DFT results

As measured, SrC2 (I4/mmm) has a highest zone-centre phonon of 1850 cm⁻¹ (powder). With PBE, we obtain for tetragonal SrC2 in I4/mmm (remark: without LO-TO splitting) a highest optical phonon frequency at Γ of 1857 cm⁻¹.